Within hybrid DFT (HSE06), CaPbC₄N₄S₄ [C2] is found to have a unit-cell parameter a of 10.04 Å, a unit-cell edge length b of 6.433 Å, a c of 8.116 Å, a mass per unit volume of 3.038 g/cc, a mean NN distance of 1.505 Å and a β angle of the conventional unit cell of 89.92 degrees.
Within hybrid DFT (HSE06), Ba₂AgCuBi₂ [P6̄m2] is found to have a formation energy from the elements of -0.75 eV atom⁻¹.
MnFe₂Al [Fm3̄m] (at the lattice parameters of MnFe₂Ga) was studied in DFT (r2SCAN), where its net magnetic moment μ equals 1.91 μB per atom. In the lab, unstrained MnFe2Al (Fm-3m) shows a saturation moment per atom of 0.3425 μB (2 K, spontaneous magnetization).
SrZn₂SnGe [I4mm] was studied in hybrid DFT (HSE06), where its formation energy from the elements equals -0.35 eV atom⁻¹.
Within hybrid DFT (HSE06), wurtzite GaP [P6₃mc] (+1.5% biaxial strain parallel to (101̄0), zero out-of-plane strain) is found to have a calculated Eg of 2.07 eV. When GaP (P63mc) is measured, the band gap is 2.19 eV (nanostructure, film, 10 K, photoluminescence excitation).
MgHf₃N₄ [Pm3̄m] (strained +1.2% in shear between [001] and [110]) was studied in PET-OMAD-S (machine-learned potential) (remark: without LO-TO splitting), where its top zone-centre optical mode equals 540 cm-1.
Cr₇Ge [Pm3̄] ((001) plane strained biaxially by +1%) was studied in hybrid DFT (HSE06), where its average volume per atom equals 11.6 Å³ per atom.
Within DFT (PBEsol), CdPtNiZn [I4̄m2] is found to have a direction-averaged ρλ of 10.13 10⁻¹⁶ Ω m², a (ρλ)_ab of 12.45 10⁻¹⁶ Ω m², a (ρλ)_c of 7.374 10⁻¹⁶ Ω m², a ν_VRH of 0.374, a vL (polycrystal) of 4.253 km/s and a S-wave velocity of the polycrystalline material of 1.909 km/s.